Calculated properties

Q: What does PBE give for In2GaAl3N6 in P31m (+2.4% uniaxial strain along [0001])?
A: The mean atomic volume is 12.7 Å^3/atom.

Task: estimate the PBE result for HfV3O8 in C2/m.
Answer: mean atomic volume 10.7 Å^3/atom

Task: estimate the r2SCAN result for zinc-blende SiGe in F-43m.
Answer: mean atomic volume 21.3 Å^3/atom

Q: What does vdW-DF-C09 give for η-Cu2In in P63/mmc?
A: The mean atomic volume is 14.9 Å^3/atom.

Q: What does rigid-ion Morse (force field) give for MgAl2TiO6 in P4/mmm?
A: The mean atomic volume is 9.8 Å^3/atom.

Q: What does PBE give for Ba2AlTaO6 in P4/mmm?
A: The mean atomic volume is 13.2 Å^3/atom.

Task: estimate the PBE result for ZrTi3O8 in Cmmm (-2.4% biaxial strain in the (010) plane).
Answer: mean atomic volume 10.8 Å^3/atom

Task: estimate the PBE result for Tm2MnB2 in Pnma.
Answer: mean atomic volume 16.7 Å^3/atom

Q: What does PBEsol give for Ge3Si7 in Imm2 (at 2 GPa)?
A: The mean atomic volume is 20.3 Å^3/atom.

Task: estimate the PBEsol result for PdNiSi2 in Pm.
Answer: mean atomic volume 13.2 Å^3/atom

Q: What does rigid-ion Morse (force field) give for GeO2 in R32?
A: The mean atomic volume is 20.3 Å^3/atom.
In the lab, GeO2 (P42/mnm) shows a volume of 9.23 Å³/atom (diffraction).

Q: What does GFN1-xTB (tight binding) give for AlGaP2 in P-4m2 (P-4m2 order with 67% unlike pairs)?
A: The mean atomic volume is 21.9 Å^3/atom.

Q: What does SevenNet-0 (machine-learned potential) give for ScGe2TaO6 in Pmm2?
A: The mean atomic volume is 13.7 Å^3/atom.

Q: What does PBE give for Zr5AgSb3 in P63/mcm (+0.8% uniaxial strain along [11-20])?
A: The mean atomic volume is 21.7 Å^3/atom.

Q: What does SevenNet-l3i5 (machine-learned potential) give for MgZnO2 in R-3m?
A: The mean atomic volume is 9.9 Å^3/atom.

Q: What does r2SCAN give for Y4InN5 in R-3m?
A: The mean atomic volume is 14.2 Å^3/atom.

Q: What does revTPSS give for Li3Ag in Fm-3m?
A: The mean atomic volume is 16.5 Å^3/atom.

Task: estimate the PBEsol result for MnCo2NiAl4 in Cmmm (Cmmm order with 71% unlike pairs).
Answer: mean atomic volume 11.6 Å^3/atom

Q: What does GFN1-xTB (tight binding) give for SnSi7 in Cm?
A: The mean atomic volume is 22.9 Å^3/atom.

Q: What does PBE+U give for CsPtFeF5 in Imma?
A: The mean atomic volume is 17.9 Å^3/atom.

Task: estimate the Stillinger-Weber (force field) result for CdHgSe2 in P3m1 (-1% biaxial strain in the (0001) plane).
Answer: mean atomic volume 27.6 Å^3/atom

Q: What does MACE-MPA-0 (machine-learned potential) give for AuCu3Sn4 in P2/m (+0.5% biaxial strain in the (001) plane)?
A: The mean atomic volume is 20.6 Å^3/atom.

Q: What does MACE-MPA-0+D3(BJ) (machine-learned potential) give for ZrTiS4 in P-3m1?
A: The mean atomic volume is 20.6 Å^3/atom.

Q: What does SevenNet-0 (machine-learned potential) give for CaMgFeH6 in F-43m (-1.5% biaxial strain in the (110) plane)?
A: The mean atomic volume is 8.5 Å^3/atom.